1. V2O5, sheet, -1.2% uniaxial strain along a shortest lattice vector: GGA-PBE conduction-band effective mass 2.50 m₀
2. TaMn2Al [Fm-3m]: GGA-PBEsol average DOS within approximately ±0.2 eV of the Fermi level 0.770 states/eV per atom, avg. Fermi velocity v_F 2.286 10⁵ m/s, spin polarisation in the vicinity of the Fermi level -93.06 %, highest spin magnetic moment among all atomic sites 1.133 μB
3. Ga8P3As5 [P2], -1.5% uniaxial strain along [100]: r2SCAN meta-GGA average volume per atom 21.6 Å3/atom
4. VCr2AlO6 [R3]: GGA-PBE (remark: not the ground state; without LO-TO splitting) ω_max(Γ) 632 cm^-1
5. GeSi5 [C2/m], -4.5% uniaxial strain along [010]: DFT-LDA E_strain 22.44 meV per atom, uniaxial stress (tension positive) -7.814 GPa
6. Mn2Pt3Ni3 [P4mm]: r2SCAN meta-GGA formation energy from the elements -0.38 eV per atom
7. Ti3NbCo12 [Cmmm], under an applied pressure of 10 GPa: GGA-PBEsol average DOS within approximately ±0.4 eV of the Fermi level 1.191 states/eV per atom
8. Hf (hafnium metal) [Ibam]: GGA-PBEsol average volume per atom 21.8 Å3/atom [experiment: Hf (P63/mmc): volume = 22.35 Å³/atom (diffraction)]
9. HfTiO4 (hafnium titanate) [P21/c]: RPBE (remark: doubtful: it includes the strain energy of another functional's geometry) formation energy from the elements -3.12 eV per atom [experiment: HfTiO4 (orthorhombic alpha-PbO2 type, disordered, Pbcn): formation enthalpy = -2034 kJ/mol (powder, 298 K, oxide-melt solution calorimetry with tabulated oxide enthalpies)]
10. Li2HfMoO6 [R3], -0.5% uniaxial strain along [0001]: HSE06@PBE theoretical band gap 4.37 eV
11. Hf3S5Te, nanosheet: HSE06@PBE CBM depth below vacuum 4.54 eV
12. MoSSe [Cm], (100)-plane biaxial strain: -1.2%: GFN1-xTB (tight binding) (remark: doubtful) directionally averaged hole effective mass (harmonic mean) 1.730 m₀
13. LiAlTe2 [R-3m]: DFT-LDA formation energy from the elements -0.63 eV per atom
14. Ag2CO3 [P21/m], -0.8% uniaxial strain along [010]: r2SCAN meta-GGA E_strain 0.271 meV per atom, uniaxial stress (tension positive) -0.768 GPa
15. KNa3Ga6 [I4mm]: DFT-LDA a 5.864 Å, lattice constant c 13.30 Å, D_calc 3.821 g/cm3, mean NN distance 2.723 Å, d_min(Ga–first shell) 2.378 Å, maximum distance from Ga to its first-shell neighbors 3.238 Å
16. Ti3Al [P63/mmc], +1.2% shear strain between [0001] and [1-100]: GGA-PBEsol E_strain 0.448 meV per atom, shear stress τ 0.754 GPa